Simulation summary

A15 vanadium-gallium [Pm-3n, no. 223], biaxial ε∥ = +1%, (001) plane
functional: GGA-PBE
calculated bandgap energy: 0.00 eV
experiment: unstrained V3Ga (Pm-3n): band gap 0 eV (a metal, no gap)